Computed values

Ca2Rh3Sn5 (Cmc21, #36) by r²SCAN => volume 21 A^3/atom
Ca3HfV12O32 (C2/m, #12) by HSE06 => volume 13 A^3/atom
coesite (SiO2) (C2/c) by r²SCAN => volume 11 A^3/atom [experimental value: volume 11.39 Å³/atom (diffraction)]
MgNbOF5·4H2O (P21, #4) by r2SCAN+U+rVV10 => volume 10 A^3/atom
K7NaCa8Bi8Cl48 (P-3, #147) by HSEsol => volume 32 A^3/atom
cubic BaPtAs by r²SCAN => volume 26 A^3/atom
Ti2TaO6 (C2/m) by r2SCAN+U => volume 11 A^3/atom
Ca2BeN2 (I4/mmm, #139) by r²SCAN => volume 14 A^3/atom